First-principles data

Within PBE+D3(BJ), WMo3S8 (space group P-6m2) (+2% biaxial strain in the (0001) plane) is found to have an a of 3.214 Å, a unit-cell parameter c of 24.05 Å, a crystal density of 5.622 g/cm^3, an average nearest-neighbor distance of 2.416 Å, a minimum first-shell distance around Mo of 2.414 Å and a longest Mo bond length in the first coordination shell of 2.414 Å. Within LDA (VWN), NiSBr (space group Pmmn, No. 59) is found to have a density of electronic states g(E) within roughly 0.2 eV on either side of the Fermi level of 0.562 states/eV per atom. When unstrained GeO2 (rutile-type, P42/mnm) is measured, the highest zone-centre phonon is 873 cm⁻¹ (300 K, micro-Raman spectroscopy). Within PBE, rutile GeO2 (space group P42/mnm) (+1.6% uniaxial strain along [100]) (remark: without LO-TO splitting) is found to have a top zone-centre optical mode of 779 cm⁻¹. MoWSi₄ (space group C2/m, No. 12) was studied in PBEsol, where its a equals 8.444 Å, its lattice parameter b equals 3.195 Å, its unit-cell parameter c equals 6.390 Å, its crystal density equals 8.160 g/cm^3, its average nearest-neighbor distance equals 2.590 Å and its β (conventional cell) equals 112.2 deg. Sr3Cd (space group Fm-3m) was studied in PBE+D3, where its formation enthalpy equals -0.03 eV/atom. Within PBEsol, LaSnAlTiO6 (space group F-43m) (-3.6% uniaxial strain along [001]) is found to have a harmonic average of the effective mass of holes over crystal directions of 0.516 m_e, an E_strain of 12.91 meV/atom and a uniaxial stress σ (positive in tension) of -10.43 GPa. When Sr2CaWO6 (P21/c) is measured, the band gap is 3.6 eV (powder, diffuse reflectance). Within PBE, Sr2CaWO6 (space group Fm-3m) is found to have a calculated minimum direct band gap of 2.966 eV. Si₂CO₆ (space group C222, No. 21) was studied in HSE06, where its calculated bandgap equals 7.81 eV. AlInN₂ (space group P3m1, No. 156) was studied in PBE+D3(BJ), where its atomic volume equals 13.0 Å3/atom. SnTiSi₂O₈ (space group C2, No. 5) was studied in r2SCAN (remark: doubtful: the cells may differ in a second way, such as a distortion that only some of them made, so their differences needn't come from the stated change), where its crystal density equals 2.587 g/cm^3, its a equals 7.594 Å, its lattice parameter b equals 7.853 Å, its unit-cell parameter c equals 7.550 Å and its β (conventional cell) equals 90.52 deg. In the lab, Sc2O3 (Ia-3) shows a shear modulus of 90.5 GPa (on a polycrystal) and a Young's modulus of 227.6 GPa (sonic resonance). Within rigid-ion Morse (force field), Sc₂O₃ (space group R-3, No. 148) is found to have an isotropic shear modulus μ (Hill approximation) of 88.84 GPa, a Young's modulus (Voigt–Reuss–Hill average) of 225.9 GPa, an elastic stiffness c11 of 343.4 GPa, an elastic stiffness c12 of 133.2 GPa, an elastic stiffness c13 of 89.98 GPa and an elastic stiffness c33 of 218.5 GPa. Experimentally, CoMnGe (hexagonal Ni2In-type, P63/mmc) has an ordered moment of 2.4 μB (for Mn, NMR). Within PBE, hexagonal CoMnGe (space group P6₃/mmc, No. 194) ((0001) plane strained biaxially by +0.8%) is found to have a density of electronic states g(E) within roughly 0.2 eV on either side of the Fermi level of 0.758 states/eV per atom, a spin polarisation near the Fermi level of -8.55 %, a maximum site-projected spin moment of 2.741 Bohr magnetons, an E_strain of 1.904 meV/atom and a mean in-plane normal stress in the tension-positive convention of 3.175 GPa. Mo2GaC MAX phase (space group P63/mmc) (-2.4% biaxial strain in the (11-20) plane) was studied in r2SCAN, where its density of electronic states g(E) within roughly 0.2 eV on either side of the Fermi level equals 0.523 states/eV per atom, its E_strain equals 17.39 meV/atom and its mean in-plane normal stress in the tension-positive convention equals -8.752 GPa. ZrGeSiO₆ (space group P2, No. 3) was studied in MACE-MPA-0 (machine-learned potential), where its lowest zone-centre optic mode frequency (negative when imaginary) equals -85.35 cm⁻¹. Within PBE, Cs2BaGeI6 (space group P4/mmm) (at 1.5 GPa) is found to have an atomic volume of 48.9 Å3/atom. Al₄Se₃S (space group P3m1, No. 156) was studied in LDA (remark: doubtful: it includes the strain energy of another functional's geometry), where its formation enthalpy equals -0.74 eV/atom. Within PBE+D3(BJ), SnGeSi2O8 (space group Pm) (at 7.5 GPa) is found to have a calculated bandgap of 2.21 eV. Ti₂HfBa₃O₉ (space group Cm, No. 8) was studied in PBE, where its conduction-band effective mass equals 0.67 m_e. NbP (space group F-43m, No. 216) was studied in PBEsol, where its formation enthalpy equals -0.02 eV/atom. As measured, SnBr4 (P21/c) has a = 10.59, b = 7.1, c = 10.66 Å (diffraction, on the paper's own axes). As measured, SnBr4 (P21/c) at ambient pressure has a density of 3.7 g/cm³ (298 K). Within r2SCAN+D3(BJ), SnBr4 (space group P21/c) (at 2 GPa) is found to have an a of 9.765 Å, a lattice parameter b of 6.599 Å, a unit-cell parameter c of 9.861 Å, a crystal density of 4.675 g/cm^3, an average nearest-neighbor distance of 2.445 Å and a minimum first-shell distance around Br of 2.442 Å. Within PBE+U, FeGa2O4 (space group Imma) is found to have a maximum site-projected spin moment of 3.730 Bohr magnetons. Fe₄Zr₃Si₄ (space group Immm, No. 71) was studied in PBE, where its formation enthalpy equals -0.70 eV/atom. TiSiC₂ (space group P3m1, No. 156) ((0001) plane strained biaxially by +3%) was studied in GW (G0W0@PBEsol), where its calculated minimum direct band gap equals 1.946 eV. Within GFN1-xTB (tight binding), Mo₃TaS₈ (space group P-6m2, No. 187) ((0001) plane strained biaxially by -1%) (remark: doubtful: it relaxed to a cell whose proportions differ from the given one's by over 8%) is found to have an atomic volume of 17.3 Å3/atom.